Computed values

formula; space group; case; theory; volume [A^3/atom]; experiment
LuAl2Si2; P-3m1; +0.8% (0001) biaxial strain; r2SCAN meta-GGA; 19.4; -
rock-salt AlP; -; -; DFT (PBEsol); 16.0; -
MgLa2ZrO6; R3; -; SevenNet-l3i5 (machine-learned potential); 13.7; -
Ir2ZnGa; I4/mmm; -; MS-B86bl; 13.5; -
Ti3Pd5; P4/mmm; -; HISS; 15.2; -
cristobalite-type AlPO4; I-4; -3% (001) biaxial strain; r²SCAN+rVV10; 14.2; unstrained AlPO4 (P3121): volume = 12.89 Å³/atom (diffraction)
Rb2LiScF6; Fm-3m; -; DFT (PBEsol); 14.3; -
wolframite-type InVO4; -; -3% (001) biaxial strain; r²SCAN+rVV10; 10.5; unstrained InVO4 (Cmcm): volume = 13.53 Å³/atom (diffraction)
SiSeH2; Cm; -; r²SCAN+rVV10; 20.2; -
Sn3HfO8; P-4m2; at a pressure of 2.5 GPa; HSE12s; 13.3; -
InAl2AsBi2; P3m1; -; DFT-LDA; 29.6; -
LaY2Fe3Si6; C2/m; -; PET-OMat-S (machine-learned potential); 17.0; -